Calculated properties

At the DFT (r2SCAN) level, a Te substitutional on S (Te(S)) (site 3 of 8) in ordered Cd₀.₆₂₅Hg₀.₃₇₅S (space group P3m1, #156) (1 in 24) shows an a of 4.199 Å, a unit-cell edge length c of 27.33 Å, a mean distance between the dopant and its 4 nearest neighbours of 2.784 Å and an atomic volume change ΔΩ/Ω0 of 1.341 %.
At the hybrid DFT (HSE06) level, the (110) surface of Cs2HfCl4Br2 (space group C2/m) (12.7 Å film) shows an ionisation energy of 6.85 eV.
At the DFT (PBEsol) level, Sc₄AsSe₄ (space group I4/m, #87) shows an elastic constant C33 of 174.3 GPa, an elastic constant C44 of 33.99 GPa, a Poisson's ratio (Hill) of 0.225, an aggregate compressional wave velocity VP of 5.149 km s⁻¹, a shear sound speed (polycrystalline) of 3.068 km s⁻¹ and a Debye temperature derived from elastic moduli of 363.3 K.
At the MS0 level, a Te substitutional on Se (Te(Se)) in chalcopyrite AgAlSe₂ (space group I4̄2d, #122) (1 in 16) (remark: doubtful: it includes the strain energy of another functional's geometry) shows an energy of substitution of 0.64 eV.
According to DFT (r2SCAN), a (101) film of WSi (about 11 Å thick, with C for the outermost Si) has an electronic DOS in a window of about ±0.2 eV centered on the Fermi energy of 0.343 states/eV per atom.
At the HISS level, Co₂Cu₂Al (space group I4/mmm, #139) (remark: doubtful: the run may have ended in a false, metastable or unconverged electronic or spin state) shows an electronic DOS in a window of about ±0.2 eV centered on the Fermi energy of 0.229 states/eV per atom, a DOS spin polarization near EF of -4.31 % and a maximum site-projected spin moment of 1.779 μ_B.
At the hybrid DFT (HSE06) level, a (10-11) film of RuRh (about 9 Å thick ({20-21} on the underlying hexagonal axes), with Pt for the outermost Rh) shows a work function of 5.04 eV.
At the DFT (r2SCAN) level, an Au substitutional on Pd (Au(Pd)) in Ba₄PdCuZn₂ (space group P6̄m2, #187) (1 in 4) shows an electronic DOS in a window of about ±0.4 eV centered on the Fermi energy of 0.839 states/eV per atom.
According to optB86b-vdW, RbPt₂Se₃ (space group R3̄m, #166) has a theoretical maximum gap around the Fermi energy of 0.969 eV and a theoretical E_gap (HOMO-LUMO) of 0.969 eV.
According to PET-MAD-S 1.6 (machine-learned potential), a Sn substitutional on Pd (Sn(Pd)) in HfPd₂Te₆ (space group P3̄m1, #164) (1 in 8) (remark: doubtful: it includes the strain energy of another functional's geometry) has an energy of substitution of 0.64 eV.
At the hybrid DFT (HSE06) level, the (010) face of CaAg₂GeF₈ (space group Cmmm, #65) (3.8 Å film) shows a mean NN distance of 1.986 Å, a film thickness t from the outermost nuclear positions of 2.454 Å and a smallest interatomic separation of 1.802 Å.
At the MACE-MPA-0 (machine-learned potential) level, the (010) face of Ti₄Ni₂P₃ (space group Amm2, #38) (5.4 Å film) shows an E_surf of 1.96 J/m^2.
At the HISS+SOC level, CaPd₂Au₄ (space group I4/mmm, #139) shows an electronic DOS in a window of about ±0.4 eV centered on the Fermi energy of 0.234 states/eV per atom.
At the DFT (r2SCAN) level, a S substitutional on Se (S(Se)) in FrAu₃Se₂ (space group P3̄m1, #164) (1 in 12) shows an energy of substitution of -0.13 eV.
According to rev-vdW-DF2, HfAuIn (space group Cmcm) has an electronic DOS in a window of about ±0.2 eV centered on the Fermi energy of 0.395 states/eV per atom.
At the DFT (PBEsol) level, FeRu₄CoAl₆ (space group Amm2, #38) (remark: not the ground state) shows an E_form of -0.59 eV/atom.
At the hybrid DFT (HSE06) level, a (10-10) film of RhPdAs (about 11 Å thick (on the ordered crystal's own axes), with Ni for the outermost Pd) shows an electronic DOS in a window of about ±0.2 eV centered on the Fermi energy of 0.196 states/eV per atom.
At the optB88-vdW level, a Br substitutional on Te (Br(Te)) in skippenite (Bi₂Se₂Te) (1 in 7) shows a theoretical maximum gap around the Fermi energy of 0.665 eV and a theoretical E_gap (HOMO-LUMO) of 0.000 eV. When undoped Bi2Se2Te (alloy, R-3m) is measured, the band gap is 0.25 eV (ARPES at 10-80 K).
According to DFT (PBEsol), the (100) surface of Ga3Al2P5 (space group C2) (8.6 Å film) has an E_surf of 1.31 J/m^2.
According to hybrid DFT (HSE06), a Bi substitutional on Y (Bi(Y)) (next to 5 P and 1 Se) in Y₄P₃Se (space group I4/mmm, #139) (1 in 16) has an electronic DOS in a window of about ±0.4 eV centered on the Fermi energy of 0.188 states/eV per atom.
According to hybrid DFT (HSE06), a Se substitutional on P (Se(P)) (next to 3 Al and 1 In) in ordered In₀.₂₅Al₀.₇₅P₀.₂₅As₀.₇₅ (space group P3m1, #156) (1 in 6) (remark: doubtful: it includes the strain energy of another functional's geometry) has an energy of substitution of 0.80 eV.
According to DFT (r2SCAN), Pb₆Se₅ (space group C2/m, #12) has an a of 7.415 Å, a unit cell dimension b of 12.84 Å, a unit-cell edge length c of 7.481 Å, a ρ of 8.089 g cm⁻³, a mean NN distance of 3.044 Å and a β (conventional cell) of 109.3 deg.
At the hybrid DFT (HSE06) level, the (110) face of NaAlSe₂ (space group I4̄2d, #122) (7.0 Å film) shows a theoretical direct band gap of 3.614 eV.
At the PBEsol+DMFT level, the (0001) surface of Co2Pt3Ni (space group P-3m1) (12.9 Å film) shows a largest paramagnetic-state d-shell local moment at long times of 1.707 μ_B and a max. instantaneous d moment of 1.955 μ_B.
According to DFT (LDA), the (100) face of ordered Cd₀.₂Hg₀.₈S₀.₂Se₀.₈ (space group I4̄m2, #119) (4.3 Å film) (remark: doubtful: it includes the strain energy of another functional's geometry) has an E_surf of 0.28 J/m^2.
According to DFT (r2SCAN), a (11-20) film of ZrTa₂WC₄ (about 8 Å thick, with V for the outermost Ta) has an electronic DOS in a window of about ±0.2 eV centered on the Fermi energy of 0.363 states/eV per atom.
At the DFT (PBEsol) level, the (100) face of Zn₃Sb₂ (space group P1̄, #2) (12.7 Å film) shows an E_surf of 0.36 J/m^2.
According to DFT (r2SCAN), YCoGe2 (space group Cmcm) has an electronic DOS in a window of about ±0.2 eV centered on the Fermi energy of 0.436 states/eV per atom.
At the SG4 level, a Ni substitutional on Ru (Ni(Ru)) in Hf₂MoRu (space group P4/mmm, #123) (1 in 8) shows an electronic DOS in a window of about ±0.4 eV centered on the Fermi energy of 0.853 states/eV per atom.
At the DFT (r2SCAN) level, a neutral vacancy on the Ti sublattice (V(Ti)) (site 1 of 3) in ordered Zr₁.₅Ti₁.₅TaSi₄ (space group Pm, #6) (32-atom cell, from the pure elements) shows a formation energy of 2.59 eV.
At the HISS level, Co3Pt2Ni4 (space group C2/m) (remark: doubtful: the cells may be in different spin or electronic states, so their differences needn't come from the stated change) shows an electronic DOS in a window of about ±0.2 eV centered on the Fermi energy of 0.316 states/eV per atom, a DOS spin polarization near EF of -32.54 % and a maximum site-projected spin moment of 2.318 μ_B.
At the DFT (LDA) level, the (110) face of MgLaCuZn (space group F4̄3m, #216) (12.2 Å film) shows a work function of 3.17 eV.